formula & symmetry & system & theory & remark & magnetization M [μ_B/atom] & measured \\
\hline
MoGaO3 & C2/c & (001) surface, 7.8 Å film & hybrid DFT (HSE06) & not the ground state; doubtful & 0.3 & - \\
Fe$_{7}$Co & Fm$\bar{3}$m & - & DFT (r2SCAN) & - & 2.7 & - \\
orthorhombic copper metagermanate & Pmma & - & PBEsol+SOC & - & 0.2 & - \\
Pb$_{2}$VO$_{4}$ & I4/mmm & - & r2SCAN+rVV10 & - & 0.1 & - \\
Rh2CoAl & - & (11-20) film, about 8 Å thick & DFT-PBEsol & - & 0.4 & - \\
Co5NiCu & R3m & (11-20) surface, 6.1 Å film & DFT (r2SCAN) & - & 1.5 & - \\
Ta$_{2}$MnAu$_{9}$ & P4/mmm & - & DFT (r2SCAN) & doubtful & 0.7 & - \\
rutile VO2 & P42/mnm & (100) surface, 4.5 Å film & PBEsol+U & - & 0.3 & - \\
tetrataenite (FeNi) & - & - & WC & - & 1.6 & Fe0.5Ni0.5 (alloy, Fm-3m): saturation moment per atom 1.65 μB (magnetisation) \\
CoNi$_{3}$ (110) & P4/mmm & film 5.2 angstroms in thickness & optPBE-vdW & - & 0.9 & - \\
FeCo$_{3}$ (11$\bar{2}$0) & R$\bar{3}$m & film 3.7 angstroms in thickness & PBEsol+SOC & - & 2.0 & - \\
plutonium monoarsenide & Fm$\bar{3}$m & - & DFT (LDA) & - & 2.5 & saturation moment per atom 0.335 μB \\
Li$_{2}$NiO$_{2}$ & - & (0001)-oriented film, around 10 Å in thickness & HSE12 & - & 0.4 & - \\
MnFe8 & I4/mmm & (110) surface, 11.8 Å film & WC & - & 2.0 & - \\
Cs$_{2}$InCrI$_{2}$Cl$_{4}$ & I4/mmm & - & DFT (r2SCAN) & - & 0.3 & - \\
manganese diantimonide (001) & Pa$\bar{3}$ & film 12.9 angstroms in thickness & hybrid DFT (HSE06) & - & 1.1 & - \\
chromium dinitride (11$\bar{2}$0) & P$\bar{6}$m2 & film 8.0 angstroms in thickness & r2SCAN+rVV10 & doubtful & 0.2 & - \\
Mn$_{3}$Ni & I4/mmm & - & OFR2 & doubtful & 0.5 & - \\
Fe$_{5}$Ir (101) & P4/mmm & film 10.7 angstroms in thickness & r2SCAN+rVV10 & - & 2.6 & - \\
Fe1 Ir1 Pt6(100) & I4/mmm, #139 & 9.6 Å slab & DFT (r2SCAN) & - & 0.7 & - \\
MnSe$_{2}$O$_{5}$ (001) & C2/c & film 7.6 angstroms in thickness & r2SCAN+rVV10 & - & 0.6 & - \\
La$_{3}$Co$_{3}$Sb (0001) & P6$_{3}$/m & film 8.5 angstroms in thickness & hybrid DFT (HSE06) & - & 0.5 & - \\
Fe$_{2}$Co$_{2}$Ge (0001) & R$\bar{3}$m & film 8.2 angstroms in thickness & DFT (LDA) & - & 1.6 & - \\
Mn$_{4}$FeNi$_{5}$ (110) & P4/mmm & film 7.7 angstroms in thickness & hybrid DFT (HSE06) & - & 2.4 & - \\
RuRh$_{2}$Co$_{2}$Al$_{5}$ (010) & Cm & film 4.1 angstroms in thickness & DFT-PBEsol & - & 0.2 & - \\
Cr$_{2}$Pt$_{6}$B (111) & Fm$\bar{3}$m & film 18.4 angstroms in thickness & DFT-PBEsol & - & 0.8 & - \\
MnAl3 & Fmmm & - & DFT-PBEsol & - & 0.4 & - \\
K$_{2}$MnHgCl$_{6}$ (110) & P$\bar{1}$ & film 7.2 angstroms in thickness & HISS & not the ground state & 0.5 & - \\
NdAlH$_{6}$ & R$\bar{3}$m & - & optB86b-vdW+U & - & 0.4 & - \\
half-Heusler MnRhSb & - & - & PBEsol+SOC & - & 1.1 & saturation moment per atom 1.21 μB (C1_b half-Heusler) \\
WCoPt & Imm2 & (010) surface, 9.2 Å film & DFT (LDA) & - & 0.2 & - \\
RhCo (101) & I4$_{1}$/amd & film 13.0 angstroms in thickness & BLYP & - & 1.0 & - \\